Calculations on chalcopyrite-type ZnSiP₂ with DFT-r2SCAN yield a theoretical band gap of 1.5 eV. Experimentally, it has a band gap of 2.1 eV (chalcopyrite, earlier experiments on single crystals). Calculations on CoCu (P4/mmm) with revTPSS yield a net magnetic moment of 0.9 μB per atom. Calculations on a (110)-oriented antifluorite Na₂Te surface (10.4 Å film) with DFT (LDA) (remark: doubtful: it includes the strain energy of another functional's geometry) yield a surface energy of 0.3 J/m². With MEAM (force field), we obtain for Fe₂CoNi (P4/mmm) a bulk modulus of 196 GPa. With DFT-PBEsol, we obtain for a (010)-oriented C54 TiGe₂ surface (Fddd) (4.3 Å film) a work function of 4.7 eV. Calculations on Zr substituting for Nb in A15 Nb3Sn (Pm-3n) (16.7% Zr) with optB88-vdW (remark: doubtful: the average over energy may be far from the value at the Fermi level itself, and can even change the other way) yield a density of states within about 0.4 eV of the Fermi level of 1.279 states/eV per atom. Calculations on neutral interstitial lithium in ZrO₂ (P4₂/nmc) (24-atom cell) with r2SCAN+rVV10 yield a largest spin moment on one atom of 0.082 μB. Calculations on neutral interstitial hydrogen in GaAl₂N₃ (Immm) (30-atom cell) with DFT-PBE yield a largest shift of a host atom of 0.212 Å.